Calculations on a (100)-oriented surface of Fe4Co3Pd (I4/mmm) (3.8 Å film) with HSE06 hybrid DFT yield a density of states within about 0.2 eV of the Fermi level of 0.164 states/eV per atom, a spin polarisation near the Fermi level of 30.85 % and a largest spin moment on one atom of 3.368 μB. Calculations on a chromium substitutional (Cr_Ge) in germanium-I (1 in 54) with DFT (PBEsol) (remark: doubtful: the moment doesn't fit the electron count, so bands are partly filled on this k-mesh) yield a density of states within about 0.4 eV of the Fermi level of 0.111 states/eV per atom, a spin polarisation near the Fermi level of 19.28 %, a net spin moment of the cell of 2.37 μB and a largest spin moment on one atom of 2.508 μB. With HISS, we obtain for the (010) surface of MgY2HfO6 (P21/c) (8.5 Å film) an ionization energy of 7.29 eV. Calculations on yttrium substituting for strontium (Y_Sr) (next to 10 Ca and 2 Sr) in ordered Sr0.375Ca0.625 (Cmmm) (16.7% Y) with r2SCAN meta-GGA yield a density of states within about 0.4 eV of the Fermi level of 1.215 states/eV per atom. Calculations on neutral interstitial nitrogen (N_i) in Pd9Au2Zn (P4/mmm) (24-atom cell) with OFR2 (remark: doubtful) yield a density of states within about 0.4 eV of the Fermi level of 0.868 states/eV per atom. With DFT (PBEsol), we obtain for the (100) surface of LuAgTe2 (P-421m) (10.3 Å film) a surface energy of 0.54 J/m2. Calculations on Pd2AuGa2 (P4/mbm) with PET-OMat-S (machine-learned potential) yield a bulk modulus of 131 GPa. Calculations on a (100)-oriented surface of Pd8CuIn2 (C2/m) (6.7 Å film) with HSE06 hybrid DFT yield a work function of 4.39 eV. With PET-MAD-S 1.6 (machine-learned potential), we obtain for Sr3Pd6Sn3As2P (Fmm2) a shear modulus (Hill average) of 22.63 GPa, a Young's modulus (Hill average) of 61.67 GPa, a highest zone-centre vibration of the computed cell of 259.3 cm⁻¹, an energy of mixing from SrPd2SnP and SrPd2SnAs in the I4mm structure of -2.407 meV/atom, a Poisson's ratio (Hill average) of 0.363 and a longitudinal speed of sound in a polycrystal of 3.766 km/s. With r2SCAN+rVV10, we obtain for a neutral F vacancy in NaAlPO4F (C2/c) (48-atom cell) a net spin moment of the cell of 1 μB and a largest spin moment on one atom of 0.050 μB. Experimentally, Ni2SiO4 (Pnma) has an ordered moment of 2.08 μB (for Ni, the larger of two sites' moments, at 2 K, by neutron diffraction, on a powder). With DD-r2SCANH, we obtain for nickel orthosilicate spinel a calculated widest gap near the Fermi level of 4.854 eV, a calculated gap between filled and empty levels of 4.854 eV and a largest spin moment on one atom of 1.725 μB. Calculations on a (010) slab of IrRhAl4 (about 7 Å thick (on the ordered crystal's own axes)) with r2SCAN meta-GGA yield a work function of 4.54 eV.